SbSI (Pnma): theory against experiment

Band gap. Calculations give 2.09 eV with HSE06 with spin-orbit coupling, 1.84 eV with r²SCAN+D3(BJ), 2.17 eV with an optimally tuned hybrid with spin-orbit coupling, 2.19 eV with HSE06+D3, 2.17 eV with GW (G0W0 from PBEsol), 1.64 eV with DFT (PBE), 1.82 eV with r²SCAN+rVV10, 1.94 eV with DFT (r2SCAN), 1.65 eV with TPSS, 1.49 eV with WC, 2.18 eV with hybrid DFT (HSE06), 1.50 eV with PBE+D3, 1.56 eV with PBE+D2 and 1.44 eV with DFT-LDA. In the lab it is 1.89 eV (paraelectric orthorhombic Pnma, single crystal, 300 K, optical absorption spectroscopy), 1.9 eV (powder, room-temperature diffuse reflectance), 1.95 eV (optical gap, paraelectric, 300 K, optical absorption edge) and 1.88 eV.

Direct gap. Calculations give 1.66 eV with PBE+D3(BJ), 2.33 eV with HSE06@PBE, 1.78 eV with DFT (PBE), 2.32 eV with HSE06+D3, 1.84 eV with SCAN, 2.29 eV with hybrid DFT (HSE06), 1.51 eV with DFT-LDA, 1.66 eV with PBE+D2, 1.92 eV with r²SCAN+rVV10 and 1.94 eV with r²SCAN+D3(BJ). Experiment gives 1.88 eV (smallest direct gap, paraelectric, along c, 298 K, E parallel to c, absorption edge).

Volume. Calculations give 28.8 Å³/atom with PBE+D3(BJ), 30.51 Å³/atom with PBE+D3, 28.88 Å³/atom with PET-OMat-S+D3(BJ) (machine-learned potential), 27.05 Å³/atom with DFT-LDA, 29.75 Å³/atom with MACE-MPA-0+D3(BJ) (machine-learned potential), 32.68 Å³/atom with r²SCAN+rVV10, 29.97 Å³/atom with PET-MAD-S 1.6+D3(BJ) (machine-learned potential), 27.78 Å³/atom with HSE06+D3, 32.42 Å³/atom with optB86b-vdW, 28.94 Å³/atom with SevenNet-0+D3(BJ) (machine-learned potential), 34.12 Å³/atom with DFT (PBE), 26.3 Å³/atom with PET-OMAD-S+D3(BJ) (machine-learned potential) and 31.87 Å³/atom with DFT (r2SCAN). Measurements give 29.73 Å³/atom (diffraction) and 29.49 Å³/atom (diffraction).